## rhombohedral AlGaP₂ (R3m, no. 160)
GGA-PBEsol results
lowest optical phonon at the zone centre (negative if imaginary): 90.11 cm⁻¹
mean lattice thermal conductivity at 300 K: 47.23 W/(m K)
lattice thermal conductivity across the c axis at 300 K: 51.24 W/(m K)
lattice thermal conductivity along the c axis at 300 K: 39.20 W/(m K)
mean lattice thermal conductivity at 300 K with a single isotope of each element: 48.42 W/(m K)

## hexagonal GeNV₂ (P6₃/mmc, no. 194)
HSE06 hybrid DFT results
remark: without LO-TO splitting
top optical phonon: 616 cm⁻¹

## gallium mononitride (GaN), shear strain of +6.75% between the [11̄00] and [112̄0] directions
GGA-PBEsol results
remark: without LO-TO splitting
top optical phonon: 677 cm⁻¹
experiment: unstrained GaN (P63mc): highest zone-centre phonon = 692 cm⁻¹ (300 K, inelastic x-ray scattering)

## tetragonal Al₂Cu₄Y (I4/mmm, no. 139)
r²SCAN+SOC results
energy of formation: -0.37 eV per atom

## hexagonal CoMgMn₃O₈ (P6₃mc, no. 186)
SevenNet-l3i5 (machine-learned potential) results
remark: not the ground state
elastic Debye temperature: 507.3 K

## tetragonal Pb₄PdPt (P4/mmm, no. 123)
GGA-PBEsol results
bulk modulus: 81 GPa

## monoclinic AlAs₂Ga₃Sb₂ (Pm, no. 6)
TASK results
mean electron mass: 0.09 electron masses

## hexagonal AlCOY (P6₃mc, no. 186)
r2SCAN meta-GGA results
remark: without LO-TO splitting
top optical phonon: 797 cm⁻¹

## rhombohedral CrMo₂O₆V (R3, no. 146)
r²SCAN+rVV10 results
energy of formation: -2.01 eV per atom

## monoclinic Se₄Te₃Y₄ (C2/m, no. 12)
HSE06 hybrid DFT results
calculated band gap: 2.16 eV

## tetragonal CSi₂W₂Y (P4/mmm, no. 123)
SevenNet-l3i5 (machine-learned potential) results
energy of formation: -0.39 eV per atom

## tetragonal BaN₄Si₂Zn (I4̄, no. 82)
PET-MAD-S 1.6 (machine-learned potential) results
lowest optical phonon at the zone centre (negative if imaginary): -52.14 cm⁻¹

## triclinic Au₂NbV₃ (P1̄, no. 2)
SevenNet-l3i5 (machine-learned potential) results
elastic Debye temperature: 246.9 K

## tetragonal KLiMgSe₂ (I4̄m2, no. 119)
DFT-LDA results
energy of formation: -1.30 eV per atom

## rhombohedral Br₂Pb₂S (R3̄m, no. 166)
rVV10 results
hole mass (harmonic mean over directions): 0.437 m_e
shear modulus (Hill average): 12.43 GPa
Young's modulus (Hill average): 32.18 GPa
elastic constant C11: 50.89 GPa
elastic constant C12: 17.22 GPa

## cubic HfMgPtZn (F4̄3m, no. 216)
HSE12s results
elastic constant C44: 80.16 GPa
Poisson's ratio (Hill average): 0.323
longitudinal speed of sound in a polycrystal: 4.188 km/s
transverse speed of sound in a polycrystal: 2.143 km/s
elastic Debye temperature: 277.9 K

## monoclinic AcRb₂Se₄Y (P2/m, no. 10)
r2SCAN meta-GGA results
lattice constant a: 7.663 Å
lattice constant b: 4.417 Å
lattice constant c: 8.369 Å
density: 4.939 g/cm³
mean distance to the nearest neighbour: 3.090 Å
β of the conventional cell: 107.7 °

## orthorhombic Na₂S₂Se₂SiZn (Fmm2, no. 42), (010) biaxial strain, ε = -1.2%
r2SCAN meta-GGA results
static permittivity: 7.0

## tetragonal CdSe₂Sn (P4/mmm, no. 123)
GGA-PBEsol results
remark: without LO-TO splitting
top optical phonon: 130 cm⁻¹

## monoclinic InSbTe₄ (C2/m, no. 12)
GGA-PBEsol results
volume: 30.0 Å³ per atom

## orthorhombic AlB₂N₃ (Cmc2₁, no. 36), pressure: 4 GPa
r2SCAN meta-GGA results
longest distance from B to its first shell of neighbours: 1.633 Å
change in volume: -1.322 %

## tetragonal Al₆HfV (P4/mmm, no. 123)
PBEsol+DMFT results
largest lasting moment of a d shell in the paramagnet: 0.274 μB
largest instantaneous moment of a d shell: 1.897 μB
mass enhancement of the quasiparticles: 1.190

## triclinic AgAl₂CuSe₂Te₂ (P1, no. 1)
GGA-PBEsol results
energy of formation: -0.42 eV per atom

## tetragonal K₂S₄SnSr (I4̄2m, no. 121), (001) biaxial strain, ε = -4.5%
HSE06 hybrid DFT results
calculated band gap: 3.44 eV

## tetragonal Ag₂MgSnTe₄ (I4̄, no. 82), +2.4% [100] uniaxial strain, lateral dimensions fixed
GGA-PBEsol results
remark: without LO-TO splitting
top optical phonon: 238 cm⁻¹

## triclinic Br₃ClNaOV (P1, no. 1)
r2SCAN meta-GGA results
calculated band gap: 0.77 eV

## NaRhSSe (R3m)
GGA-PBEsol results
volume: 19.0 Å³ per atom

## ScGaAlN3 (Imm2)
PET-OMAD-S (machine-learned potential) results
energy of formation: -1.15 eV per atom

## orthorhombic AgCu₄Li₅ (Cmmm, no. 65), -2.25% [100] uniaxial strain, lateral dimensions fixed
r2SCAN meta-GGA results
mean distance to the nearest neighbour: 2.554 Å
shortest distance from Cu to its first shell of neighbours: 2.467 Å
longest distance from Cu to its first shell of neighbours: 2.638 Å

## tetragonal zirconium(IV) selenide (ZrSe₂) (I4̄2d, no. 122)
GGA-PBEsol results
volume: 31.3 Å³ per atom

## cubic AgCuInSc (F4̄3m, no. 216), (001) biaxial strain, ε = -2%
DFT-LDA results
density of states within about 0.2 eV of the Fermi level: 0.390 states/eV per atom
mean Fermi velocity: 5.844 10⁵ m/s

## VIr3 (Pm-3m), -1.5% uniaxial strain along [001]
MGGAC results
density of states within about 0.2 eV of the Fermi level: 0.448 states/eV per atom
mean Fermi velocity: 5.419 10⁵ m/s